| formula | symmetry | system | functional | remark | result | expt. |
|---|---|---|---|---|---|---|
| GePb$_3$ | P$\bar{4}$m2 | - | DFT-PBE | - | K$_0$ 30 GPa | - |
| NiCO3 | R-3c | +1% uniaxial strain along [11-20] | DFT-PBEsol | - | calculated lowest direct bandgap 1.487 eV | - |
| TiS2 | - | sheet | DFT-HSE06 | - | calculated band-gap energy 0.81 eV | - |
| MgZn2O3 | P3m1 | - | DFT-PBEsol | - | ΔE$_f$ -1.87 eV/atom | - |
| Na$_4$MgMn$_3$F$_{12}$ (sodium magnesium manganese fluoride) | Cmmm | - | PBE+U | - | highest spin magnetic moment among all atomic sites 4.670 μ_B | - |
| GeSn$_3$O$_8$ | C2/m | - | MACE-MPA-0 (machine-learned potential) | - | mean atomic volume 11.8 A^3/atom | - |
| Sn$_2$HfTe$_3$S$_2$Se | - | sheet, biaxially strained in plane by +1% | DFT-r2SCAN | - | workfunction 5.64 eV | - |
| Cu$_2$InAlO$_4$ (copper indium aluminum oxide) | P$\bar{3}$m1 | biaxial ε$_∥$ = -0.8%, (0001) plane | DFT-PBEsol | doubtful | hole effective mass m$_h$* harmonically averaged over directions 3.284 m₀ | - |
| MgMnF$_4$ (magnesium manganese fluoride) | Cmmm | - | DFT-PBE | doubtful: it includes the strain energy of another functional's geometry | ΔE$_f$ -2.88 eV/atom | - |
| ZrNb$_2$TaSi$_8$ (zirconium niobium tantalum silicide) | C222 | biaxial ε$_∥$ = +2.4%, (001) plane | DFT-PBE | - | mean atomic volume 15.7 A^3/atom | - |
| body-centered cubic Mo | - | - | DFT-PBE | - | density of electronic states g(E) within roughly 0.2 eV on either side of the Fermi level 0.639 states/eV per atom; avg. Fermi velocity v$_F$ 7.783 10⁵ m/s | - |
| HfP$_2$S$_6$ | Fdd2 | - | DFT (LDA) | - | hole effective mass m$_h$* harmonically averaged over directions 1.457 m₀ | - |
| δ-SnAu | P6$_3$/mmc | -4.5% equibiaxial strain in (11$\bar{2}$0), other strain components zero | DFT-PBEsol | - | density of electronic states g(E) within roughly 0.2 eV on either side of the Fermi level 0.309 states/eV per atom; avg. Fermi velocity v$_F$ 11.38 10⁵ m/s; strain energy per atom 70.10 meV atom⁻¹; mean in-plane stress (negative in compression) -12.59 GPa | - |
| Sn$_3$S$_4$Se$_2$ | - | sheet, biaxially strained in plane by +1% | HSE06@PBE | doubtful | valence band maximum below the vacuum level 6.69 eV | - |
| SnMo$_2$VS$_8$ (tin molybdenum vanadium sulfide) | P$\bar{6}$m2 | - | DFT (LDA) | - | density of electronic states g(E) within roughly 0.4 eV on either side of the Fermi level 0.290 states/eV per atom; highest spin magnetic moment among all atomic sites 0.016 μ_B; spin polarisation in the vicinity of the Fermi level -9.90 % | - |
| CeRbOSe | Pmm2 | biaxial ε$_∥$ = +3.6%, (001) plane | PBE+D3(BJ) | - | net magnetization 0.25 Bohr magnetons per atom | - |
| zinc-blende CdS | F-43m | - | LAK | without LO-TO splitting | top zone-centre optical mode 229 cm^-1 | CdS (F-43m): highest zone-centre phonon = 246 cm⁻¹ (film, 4.1 nm, 100 K, in situ resonant Raman) |
| InAlO$_3$ (indium aluminum oxide) | I4/mcm | - | mBJ | doubtful | hole effective mass m$_h$* harmonically averaged over directions 2.303 m₀ | - |
| Mn3Ru3Ge2 | Amm2 | - | r2SCAN+rVV10 | - | density of electronic states g(E) within roughly 0.2 eV on either side of the Fermi level 0.678 states/eV per atom; spin polarisation in the vicinity of the Fermi level -7.60 %; highest spin magnetic moment among all atomic sites 3.660 μ_B | - |
| TaBGe$_2$ | R3m | in the unit cell of VBGe$_2$ | DFT-PBEsol | - | density of electronic states g(E) within roughly 0.2 eV on either side of the Fermi level 0.278 states/eV per atom; avg. Fermi velocity v$_F$ 7.709 10⁵ m/s | - |
| BaSnO$_3$ (barium tin oxide) | Pm$\bar{3}$m | pressure: 8 GPa | PET-OMAD-S+D3(BJ) (machine-learned potential) | without LO-TO splitting | top zone-centre optical mode 705 cm^-1 | BaSnO3 (cubic perovskite, Pm-3m): highest zone-centre phonon = 723 cm⁻¹ (single crystal, LO3 mode, flux-grown, far-IR spectroscopy) |
| CaTiO3 | P4mm | - | DFT-PBEsol | without LO-TO splitting | top zone-centre optical mode 652 cm^-1 | - |
| Rb5AgTe3 | P-62m | at 4 GPa | DFT-r2SCAN | - | mean atomic volume 36.9 A^3/atom | - |
| Ba-Zn-Bi compound Ba$_2$ZnBi$_2$ | Ibam | biaxial ε$_∥$ = +3%, (010) plane | DFT-PBE | - | strain energy per atom 12.50 meV atom⁻¹; mean in-plane stress (negative in compression) 1.623 GPa | - |